First-principles data

Mg₃ZnS₄ (Cmmm, #65); GGA-PBEsol; total (electronic + ionic) dielectric constant 22.4
KRbSn₂O₃ (R-3m, #166); GGA-PBEsol; Debye temperature (elastic) 261.4 K
CoCuAl₂ (Cmmm, #65); r²SCAN (remark: doubtful); near-Fermi-level density of states (DOS, window half-width ≈ 0.4 eV) 0.590 states/eV per atom
Ni2SbTe2 (P63/mmc); GGA-PBE; near-Fermi-level density of states (DOS, window half-width ≈ 0.4 eV) 0.545 states/eV per atom
RuO₂ (ruthenium dioxide) (I4₁/amd, #141), substitutional Sb on the Ru site (Sb_Ru), dopant: Sb, 25%; GGA-PBE; near-Fermi-level density of states (DOS, window half-width ≈ 0.4 eV) 0.579 states/eV per atom
α-quartz silica; MACE-MPA-0 (machine-learned potential); volume 13.4 Å3/atom [experiment: volume 13.03 Å³/atom (diffraction)]
ScGaAl2As4 (I4/mmm), C substituting for As (next to 2 Al, 2 Ga and 2 Sc), 1 in 16; LAK (remark: doubtful: it includes the strain energy of another functional's geometry); ΔE_sub 1.07 eV
(010) marcasite-type iron diphosphide surface, 8.5 Å thick; GGA-PBE (remark: doubtful); γ_surf 1.70 J m-2
(001) MgPb surface (C2/m, #12), 16.1 Å thick; GGA-PBE; calculated energy gap 0.00 eV
(001) beta-silver telluride surface, 7.7 Å thick; RPBE; EA 3.61 eV
(001) θ-alumina surface, 10.9 Å thick; GGA-PBEsol; nearest-neighbor distance averaged over all atoms 1.774 angstrom; extent of the slab's atomic coordinates along the surface normal 9.953 angstrom; min. internuclear distance 1.716 angstrom
YSc₂InN₄ (R-3m, #166); GGA-PBEsol; polycrystalline shear modulus in the Voigt-Reuss-Hill approximation 120.1 GPa; VRH-averaged elastic modulus E 298.1 GPa; C11 371.8 GPa; C12 109.1 GPa
Hf₂ZrTiO₈ (I-42m, #121); HSEsol; calculated largest eigenvalue gap in the neighborhood of the Fermi level 5.017 eV; calculated HOMO-LUMO gap 5.017 eV
(10-10) NiPt surface (R-3m, #166), 3.8 Å thick; GGA-PBEsol (remark: doubtful: it includes the strain energy of another functional's geometry); γ_surf 2.54 J m-2
Al₃Co (Pm-3m, #221); PET-OMat-S (machine-learned potential); volume 13.6 Å3/atom
Ni₂GeSi (Pmm2, #25); r²SCAN; near-Fermi-level density of states (DOS, window half-width ≈ 0.4 eV) 0.283 states/eV per atom